We ran DFT (PBEsol) on zinc-blende InP [F-43m] and found that its bulk modulus B_0 is 67 GPa. Measurements on InP (F-43m) find a bulk modulus of 71 GPa (cubic).
We ran PET-OMat-S (machine-learned potential) on NiCuAl [I4mm] and found that its bulk modulus B_0 is 149 GPa.
When AgCuSn3 [P3m1] is calculated with SevenNet-l3i5 (machine-learned potential), the bulk modulus B_0 is 56 GPa.
We ran DFT (PBEsol) on AuIn2 [Fm-3m] (at p = 1 GPa) and found that its bulk modulus B_0 is 77 GPa.
When AgPd3 [Pm-3m] is calculated with DFT (PBEsol), the bulk modulus B_0 is 180 GPa.
When NiH [Fm-3m] is calculated with PET-OMAD-S (machine-learned potential), the bulk modulus B_0 is 240 GPa. When it is measured, the bulk modulus is 191 GPa (gamma2, fcc metal lattice with octahedral H (rocksalt), powder, 300 K, x-ray diffraction equation of state).
We ran DFT (PBEsol) on antifluorite sodium telluride (uniaxially strained by -1% along [001]) and found that its bulk modulus B_0 is 21 GPa.
We ran DFT (PBEsol) on ScCu2Ga [Fm-3m] (in the unit cell of ScNi2Ga) and found that its bulk modulus B_0 is 163 GPa.